First-principles data

Experimentally, PtGe (Pnma) has a superconducting temperature of 0.4 K.
Task: estimate the anisotropic Eliashberg theory in r²SCAN result for MnP-type platinum monogermanide (Pnma, no. 62).
Answer: r2SCAN superconducting critical temperature from the anisotropic Eliashberg equations 0.1 K

Q: What does anisotropic Eliashberg theory in r²SCAN give for SrCa3Al2Si6 (P-3m1)?
A: The r2SCAN superconducting critical temperature from the anisotropic Eliashberg equations is 3.5 K.

Q: What does anisotropic Eliashberg theory in r²SCAN give for Ta3Zr2C4O (R-3m, no. 166)?
A: The r2SCAN superconducting critical temperature from the anisotropic Eliashberg equations is 15.8 K.

Task: estimate the anisotropic Eliashberg theory in r²SCAN result for the yttrium scandium selenide YSc2Se3 (P-3m1, no. 164).
Answer: r2SCAN superconducting critical temperature from the anisotropic Eliashberg equations 9.4 K